DFT results

When monoclinic ordered Cd0.5Zn0.5Cl2 (No. 12) is calculated with PBE+D3(BJ), the electron effective mass is 0.38 m_e.
When tetragonal gadolinium nickel borocarbide (GdNi2B2C) (No. 139) is calculated with DFT (PBEsol), the magnetic moment is 1.2 μB/atom. Experiment gives it a saturation moment per atom of 1.2 μB (single crystal, in a saturating field, 1.5 K, extraction magnetometry).
When monoclinic Ga3AlB2N6 (No. 8) (at 2.5 GPa) is calculated with DFT-LDA, the electron effective mass is 0.31 m_e.
When a two-dimensional structure of ordered W0.5Mo0.5Se2 (+0.8% biaxial strain in its plane) is calculated with GFN1-xTB (tight binding), the electron effective mass is 0.55 m_e.
When tetragonal Nb9Ni4Ga (No. 140) is calculated with DFT (PBE), the formation energy is -0.2 eV/atom.
We ran DFT (PBE) on monoclinic CaHfTa2O8 (No. 3) (-0.8% uniaxial strain along [001]) (remark: doubtful) and found that its electron effective mass is 2.18 m_e.
When alpha-potassium hydrogen difluoride is calculated with DFT (PBEsol), the static dielectric constant is 6.
When rhombohedral ordered InP0.5As0.5 (No. 160) is calculated with HSE03, the theoretical smallest direct gap is 0.665 eV.
When orthorhombic ordered Sn0.5Si0.5O2 (No. 47) (at 20 GPa) is calculated with DFT (r2SCAN), the volume is 9 Å³/atom.
When orthorhombic HfSi2O6 (No. 21) (+2.4% shear strain between [100] and [001]) is calculated with HSE06@PBE, the theoretical smallest direct gap is 6.950 eV.
We ran PBE0@PBE on orthorhombic magnesium aluminum oxide (MgAl2O4) (No. 74) (+2.4% biaxial strain in the (010) plane, other dimensions held) and found that its theoretical band gap is 6.6 eV.
When MgZnGe2O6 (R3) (+1.2% uniaxial strain along [11-20]) is calculated with rigid-ion Morse (force field), the volume is 10 Å³/atom.
When orthorhombic ordered Hf0.5Zr0.5N (No. 59) (+2% biaxial strain in the (001) plane, other dimensions held) is calculated with DFT (r2SCAN) (remark: doubtful), the energy relative to the unstrained cell is 18.28 meV/atom.
We ran DFT (PBE) on hexagonal Fe6GaSn (No. 187) (at 2.5 GPa) and found that its lattice constant a is 5.286 Å, its lattice constant c is 4.251 Å, its density is 8.450 g/cm³, its mean distance to the nearest neighbour is 2.525 Å, its shortest distance from Fe to its first shell of neighbours is 2.441 Å and its longest distance from Fe to its first shell of neighbours is 2.845 Å.
We ran rev-vdW-DF2 on rock-salt lead(II) telluride (-0.5% biaxial strain in the (110) plane) and found that its volume is 36 Å³/atom. As measured, unstrained PbTe (Fm-3m) has a volume of 33.60 Å³/atom (diffraction).
When monoclinic ScInGa2O6 (No. 8) (+1% biaxial strain in the (001) plane) is calculated with DFT-LDA, the electron effective mass is 0.25 m_e.
When Ag3Zn (Pm-3m) is calculated with DFT (PBEsol), the lowest optical phonon at the zone centre (negative if imaginary) is 105.9 cm⁻¹.
We ran DFT (PBE) on zinc-blende Si0.5Ge0.5 and found that its volume is 22 Å³/atom.
When rhombohedral ordered AgCl0.5Br0.5 (No. 166) (+3% biaxial strain in the (0001) plane, other dimensions held) is calculated with WC, the theoretical smallest direct gap is 0.598 eV.
We ran DFT (PBE) on hexagonal PbGe (No. 186) (at 4.5 GPa) (remark: doubtful) and found that its enthalpy relative to the NiAs type structure is 111.8 meV/atom.
When NbWS3Se (P3m1) (+1.2% biaxial strain in the (0001) plane) is calculated with GFN1-xTB (tight binding), the theoretical band gap is 0.0 eV.
When rhombohedral Sc2YInO6 (No. 146) is calculated with DFT (r2SCAN), the lattice constant a is 5.498 Å, the lattice constant c is 14.49 Å, the density is 5.116 g/cm³, the mean distance to the nearest neighbour is 2.094 Å, the shortest distance from Sc to its first shell of neighbours is 2.062 Å and the longest distance from Sc to its first shell of neighbours is 2.211 Å.
We ran DFT (PBEsol) on Nb2S5 (Pmmn) (at 4 GPa) and found that its volume is 23 Å³/atom.
We ran DFT (PBEsol) on monoclinic zirconium orthosilicate (ZrSiO4) (No. 3) and found that its volume is 17 Å³/atom. As measured, ZrSiO4 (I41/amd) has a volume of 10.86 Å³/atom (diffraction).
When cubic Li2TlAl (No. 225) is calculated with DFT (PBEsol), the lowest optical phonon at the zone centre (negative if imaginary) is 131.9 cm⁻¹.
We ran DFT (r2SCAN) on monoclinic ReMoN2O2 (No. 7) and found that its density of states within about 0.4 eV of the Fermi level is 0.303 states/eV per atom.
When Na3TaS4 (I-43m) is calculated with DFT (r2SCAN), the density is 3.445 g/cm³, the mean distance to the nearest neighbour is 2.523 Å, the lattice constant a is 7.144 Å and the mean distance from the Ta site to its 4 nearest neighbours is 2.283 Å.
When rock-salt hafnium mononitride (No. 225) (at 2 GPa) is calculated with DFT (PBEsol), the volume is 11 Å³/atom. Experimentally, HfN (Fm-3m) at ambient pressure has a volume of 11.53 Å³/atom (diffraction).
We ran DFT (PBEsol) on orthorhombic YZnIn (No. 74) and found that its density of states within about 0.2 eV of the Fermi level is 0.822 states/eV per atom.
When trigonal ordered Ga0.5Al0.5N (No. 156) (+1% biaxial strain in the (0001) plane) is calculated with HSE06@PBE, the theoretical band gap is 4.1 eV.
When trigonal TaSi2CGe2 (No. 156) (at 12 GPa) is calculated with SevenNet-0 (machine-learned potential), the volume is 14 Å³/atom.
When VTi3Si2Ge2 (Pm) (+2.4% biaxial strain in the (010) plane) is calculated with DFT (PBEsol), the density of states within about 0.2 eV of the Fermi level is 0.543 states/eV per atom, the energy relative to the unstrained cell is 12.25 meV/atom and the mean in-plane stress, positive in tension is 5.476 GPa.